Calculated properties

| compound | symmetry | case | theory | result | expt. |
|---|---|---|---|---|---|
| ZnMgSe₂ | R3̄m | - | PET-MAD-S 1.6 (machine-learned potential) | shear modulus (VRH average) 31.66 GPa; polycrystalline Young's modulus (Hill) 82.75 GPa; elastic stiffness constant C11 120.9 GPa; elastic stiffness constant C12 51.84 GPa; elastic stiffness constant C13 41.69 GPa; elastic stiffness constant C33 130.0 GPa | - |
| B2 MgLu | - | - | PET-OMAD-S (machine-learned potential) | shear modulus (VRH average) 23.55 GPa; polycrystalline Young's modulus (Hill) 60.58 GPa; elastic stiffness constant C11 57.97 GPa; elastic stiffness constant C12 41.87 GPa; elastic stiffness constant C44 46.49 GPa; Poisson's ratio from the Hill-averaged bulk and shear moduli 0.286 | - |
| TaVN₂ | Imm2 | - | r²SCAN | shear modulus (VRH average) 255.3 GPa; polycrystalline Young's modulus (Hill) 616.0 GPa; Poisson's ratio from the Hill-averaged bulk and shear moduli 0.206; v_L (polycrystal) 7.885 km/s; transverse elastic wave velocity in the polycrystal 4.796 km/s; Debye temperature Θ_D from the average sound velocity 739.1 K | - |
| rocksalt zirconium(III) nitride | - | - | PET-OMAD-S (machine-learned potential) | shear modulus (VRH average) 134.1 GPa; polycrystalline Young's modulus (Hill) 339.1 GPa; elastic stiffness constant C11 530.4 GPa; elastic stiffness constant C12 94.75 GPa; elastic stiffness constant C44 95.86 GPa; frequency of the highest optical mode at Γ in the computed cell 501.6 cm^-1 | shear modulus 153 GPa (rock salt, average shear modulus), Young's modulus 510 GPa (fcc), C11 471 GPa (295 K, neutron scattering), C12 88 GPa (295 K, neutron scattering), C44 138 GPa (rock salt) |
| Al₅WTi₂ | P4/mmm | - | EAM (force field) | shear modulus (VRH average) 25.92 GPa; polycrystalline Young's modulus (Hill) 71.02 GPa; elastic stiffness constant C11 123.8 GPa; elastic stiffness constant C12 92.53 GPa; elastic stiffness constant C13 77.42 GPa; elastic stiffness constant C33 96.84 GPa | - |
| MgCdSe2 | P3m1 | - | GGA-PBEsol | shear modulus (VRH average) 14.43 GPa; polycrystalline Young's modulus (Hill) 39.47 GPa; elastic stiffness constant C11 70.74 GPa; elastic stiffness constant C12 42.87 GPa; elastic stiffness constant C13 36.19 GPa | - |
| Nb₂TaCN₂ | P6̄m2 | - | PET-MAD-S 1.6 (machine-learned potential) | shear modulus (VRH average) 196.7 GPa; polycrystalline Young's modulus (Hill) 473.5 GPa; elastic stiffness constant C11 525.7 GPa; elastic stiffness constant C12 140.3 GPa; elastic stiffness constant C13 91.65 GPa; elastic stiffness constant C33 711.1 GPa | - |
| silver hydrogen difluoride (AgHF₂) | R3̄m | - | PET-OMAD-S (machine-learned potential) | shear modulus (VRH average) 3.82 GPa; polycrystalline Young's modulus (Hill) 11.16 GPa; elastic stiffness constant C11 50.37 GPa; elastic stiffness constant C12 43.69 GPa; elastic stiffness constant C13 49.49 GPa; elastic stiffness constant C33 74.50 GPa | - |
| sodium indate (NaInO₂) | R3̄m | - | PET-OMAD-S (machine-learned potential) | shear modulus (VRH average) 56.93 GPa; polycrystalline Young's modulus (Hill) 141.9 GPa; elastic stiffness constant C11 216.2 GPa; elastic stiffness constant C12 72.02 GPa; elastic stiffness constant C13 39.53 GPa; elastic stiffness constant C33 137.2 GPa | - |
| rock-salt BaSe | Fm-3m | -2% biaxial strain in the (001) plane | GGA-PBEsol | shear modulus (VRH average) 24.02 GPa; polycrystalline Young's modulus (Hill) 61.56 GPa; E_strain 10.37 meV per atom; mean biaxial stress (tension positive) -2.384 GPa; Poisson's ratio from the Hill-averaged bulk and shear moduli 0.281 | - |
| CdBa | Pm3̄m | - | PET-OMAD-S (machine-learned potential) | shear modulus (VRH average) 13.05 GPa; polycrystalline Young's modulus (Hill) 32.96 GPa; elastic stiffness constant C11 34.77 GPa; elastic stiffness constant C12 17.41 GPa; elastic stiffness constant C44 17.14 GPa; Poisson's ratio from the Hill-averaged bulk and shear moduli 0.263 | - |
| CaAuSb | P63/mmc | - | GGA-PBEsol | shear modulus (VRH average) 28.59 GPa; polycrystalline Young's modulus (Hill) 73.86 GPa; elastic stiffness constant C11 151.7 GPa; elastic stiffness constant C12 79.60 GPa; elastic stiffness constant C13 24.15 GPa; elastic stiffness constant C33 59.31 GPa | - |
| HgTe | F-43m | at 8 GPa | GGA-PBEsol | shear modulus (VRH average) 9.40 GPa; polycrystalline Young's modulus (Hill) 27.12 GPa; elastic stiffness constant C11 86.06 GPa; elastic stiffness constant C12 77.02 GPa; elastic stiffness constant C44 15.26 GPa; Poisson's ratio from the Hill-averaged bulk and shear moduli 0.444 | HgTe (F-43m) at ambient pressure: shear modulus 14.7 GPa, Young's modulus 39.4 GPa (290 K, Hill average from single-crystal stiffnesses), C11 54.1 GPa (300 K), C44 21.16 GPa (single crystal, 290 K, ultrasonic), Poisson's ratio 0.344 (isotropic average of measured elastic constants); HgTe (zincblende, F-43m) at ambient pressure: C12 38.1 GPa (290 K) |
| InKTe₂ | I4/mcm | - | PET-OMAD-S (machine-learned potential) | shear modulus (VRH average) 10.70 GPa; polycrystalline Young's modulus (Hill) 26.77 GPa; elastic stiffness constant C11 29.70 GPa; elastic stiffness constant C12 10.89 GPa; elastic stiffness constant C13 8.43 GPa; elastic stiffness constant C33 49.43 GPa | - |
| RbO₃I | R3m | - | GGA-PBEsol | shear modulus (VRH average) 18.13 GPa; polycrystalline Young's modulus (Hill) 44.60 GPa; elastic stiffness constant C11 56.08 GPa; elastic stiffness constant C12 17.62 GPa; elastic stiffness constant C13 15.38 GPa; elastic stiffness constant C33 42.01 GPa | - |
| In₄P₃As | P4̄m2 | - | GGA-PBEsol | shear modulus (VRH average) 30.91 GPa; polycrystalline Young's modulus (Hill) 79.85 GPa; elastic stiffness constant C11 112.5 GPa; elastic stiffness constant C12 29.19 GPa; elastic stiffness constant C13 50.41 GPa | - |
| Al2PAs | P3m1 | - | PET-OMAD-S (machine-learned potential) | shear modulus (VRH average) 37.78 GPa; polycrystalline Young's modulus (Hill) 96.89 GPa; elastic stiffness constant C11 130.2 GPa; elastic stiffness constant C12 55.10 GPa; elastic stiffness constant C13 37.26 GPa; elastic stiffness constant C33 147.9 GPa | - |
| NaCl-type lithium hydride | - | - | GGA-PBE | shear modulus (VRH average) 42.67 GPa; polycrystalline Young's modulus (Hill) 91.93 GPa; elastic stiffness constant C11 83.04 GPa; elastic stiffness constant C12 12.83 GPa; elastic stiffness constant C44 48.62 GPa | shear modulus 35 GPa (polycrystal, 298 K, 7Li isotope, ultrasound), Young's modulus 79.3 GPa (polycrystal, 298 K, 7Li isotope, Voigt average of single-crystal constants, ultrasound), C11 65.31 GPa (single crystal, 298 K, natural Li isotopes, adiabatic), C12 15 GPa (single crystal, 298 K, natural Li isotopes, adiabatic), C44 42.4 GPa (single crystal, ultrasonic sound velocity) |
| wurtzite BeO | P63mc | - | GGA-PBEsol | shear modulus (VRH average) 154.1 GPa; polycrystalline Young's modulus (Hill) 374.6 GPa; elastic stiffness constant C11 437.7 GPa; elastic stiffness constant C12 127.3 GPa; elastic stiffness constant C13 91.28 GPa | shear modulus 161.8 GPa (bromellite, ultrasonic), Young's modulus 310 GPa (ceramic, 98% BeO), C11 470 GPa (bromellite), C12 126.5 GPa (wurtzite, 298 K, ultrasonic), C13 88.48 GPa (single crystal) |
| HgNa₂O₂ | I4/mmm | (001) in-plane biaxial strain of -4.5% | GGA-PBEsol | shear modulus (VRH average) 27.04 GPa; polycrystalline Young's modulus (Hill) 71.41 GPa; elastic stiffness constant C11 111.8 GPa; elastic stiffness constant C12 41.66 GPa; elastic stiffness constant C13 30.99 GPa | - |
| potassium lanthanum sulfide (KLaS₂) | R3̄m | - | GGA-PBEsol | shear modulus (VRH average) 23.93 GPa; polycrystalline Young's modulus (Hill) 59.98 GPa; elastic stiffness constant C11 84.79 GPa; elastic stiffness constant C12 26.19 GPa; elastic stiffness constant C13 23.48 GPa; elastic stiffness constant C33 56.40 GPa | - |
| LaLiSi | P63/mmc | - | GGA-PBEsol | shear modulus (VRH average) 42.61 GPa; polycrystalline Young's modulus (Hill) 102.8 GPa; elastic stiffness constant C11 122.2 GPa; elastic stiffness constant C12 27.79 GPa; elastic stiffness constant C13 36.78 GPa; elastic stiffness constant C33 84.00 GPa | - |
| wurtzite boron nitride | - | - | GGA-PBEsol | shear modulus (VRH average) 389.5 GPa; polycrystalline Young's modulus (Hill) 875.0 GPa; elastic stiffness constant C11 951.0 GPa; elastic stiffness constant C12 139.8 GPa; elastic stiffness constant C13 62.17 GPa | BN (cubic (c-BN), F-43m): shear modulus 405 GPa; BN (α, P63/mmc): Young's modulus 84.83 GPa (ceramic, 298 K, hot-pressed, parallel to pressing direction) |
| Na4Br3F | Pm-3m | - | GGA-PBEsol | shear modulus (VRH average) 13.57 GPa; polycrystalline Young's modulus (Hill) 34.18 GPa; frequency of the highest optical mode at Γ in the computed cell 197.4 cm^-1; Poisson's ratio from the Hill-averaged bulk and shear moduli 0.260; v_L (polycrystal) 3.677 km/s; transverse elastic wave velocity in the polycrystal 2.096 km/s | - |
| GeSSe | P3m1 | -1% uniaxial strain along [0001] | PBE+D3(BJ) | shear modulus (VRH average) 22.27 GPa; polycrystalline Young's modulus (Hill) 56.61 GPa; elastic stiffness constant C11 125.5 GPa; elastic stiffness constant C12 42.53 GPa; elastic stiffness constant C13 20.50 GPa; elastic stiffness constant C33 34.63 GPa | - |
| zincblende gallium(III) antimonide | - | (110) in-plane biaxial strain of +0.75% | GGA-PBEsol | shear modulus (VRH average) 30.53 GPa; polycrystalline Young's modulus (Hill) 75.87 GPa; E_strain 0.781 meV per atom; mean biaxial stress (tension positive) 0.775 GPa; Poisson's ratio from the Hill-averaged bulk and shear moduli 0.242; v_L (polycrystal) 4.033 km/s | unstrained GaSb (F-43m): longitudinal speed of sound 4.3 km/s; unstrained GaSb (cubic, F-43m): Young's modulus 76 GPa (298 K); unstrained GaSb (sphalerite, F-43m): Poisson's ratio 0.3; unstrained GaSb (zincblende, F-43m): shear modulus 35.4 GPa (isotropic polycrystal average) |
| SrBa₃Te₄ | Pm3̄m | - | PET-OMAD-S (machine-learned potential) | shear modulus (VRH average) 16.90 GPa; polycrystalline Young's modulus (Hill) 43.20 GPa; frequency of the highest optical mode at Γ in the computed cell 109.3 cm^-1; enthalpy of mixing ΔH_mix from the Fm3̄m end members BaTe and SrTe 15.43 meV per atom; Poisson's ratio from the Hill-averaged bulk and shear moduli 0.278; v_L (polycrystal) 3.260 km/s | - |
| SnNi₂Ag | Fm3̄m | - | PET-OMAD-S (machine-learned potential) | shear modulus (VRH average) 32.96 GPa; polycrystalline Young's modulus (Hill) 92.17 GPa; elastic stiffness constant C11 159.8 GPa; elastic stiffness constant C12 146.2 GPa; elastic stiffness constant C44 80.19 GPa; Poisson's ratio from the Hill-averaged bulk and shear moduli 0.398 | - |
| stishovite (SiO2) | P42/mnm | - | GGA-PBEsol | shear modulus (VRH average) 213.6 GPa; polycrystalline Young's modulus (Hill) 516.2 GPa; elastic stiffness constant C11 426.8 GPa; elastic stiffness constant C12 200.2 GPa; elastic stiffness constant C13 184.4 GPa | shear modulus 220 GPa (stishovite), Young's modulus 536.2 GPa (single crystal, Hill average of measured single-crystal constants), C11 453 GPa (stishovite (rutile structure), 298 K), C12 211 GPa (stishovite (rutile structure), 298 K), C13 203 GPa (stishovite (rutile structure), 298 K) |
| Hg₄Te₃S | P4̄3m | - | GGA-PBEsol | shear modulus (VRH average) 11.41 GPa; polycrystalline Young's modulus (Hill) 31.59 GPa; frequency of the highest optical mode at Γ in the computed cell 217.5 cm^-1; enthalpy of mixing ΔH_mix from the F4̄3m end members HgTe and HgS 22.43 meV per atom; Poisson's ratio from the Hill-averaged bulk and shear moduli 0.384; v_L (polycrystal) 2.775 km/s | - |
| perovskite potassium zinc trifluoride | Pm3̄m | - | GGA-PBEsol | shear modulus (VRH average) 36.63 GPa; polycrystalline Young's modulus (Hill) 95.45 GPa; elastic stiffness constant C11 138.4 GPa; elastic stiffness constant C12 51.94 GPa; elastic stiffness constant C44 32.79 GPa | shear modulus 39.2 GPa (perovskite, 295 K, Hill average of measured single-crystal constants, ultrasonic pulse), C11 134.5 GPa, C12 52.7 GPa, C44 38.1 GPa |
| NiHfGe | F4̄3m | - | PET-OMAD-S (machine-learned potential) | shear modulus (VRH average) 72.98 GPa; polycrystalline Young's modulus (Hill) 187.7 GPa; elastic stiffness constant C11 246.1 GPa; elastic stiffness constant C12 96.37 GPa; elastic stiffness constant C44 71.77 GPa; frequency of the highest optical mode at Γ in the computed cell 246.1 cm^-1 | - |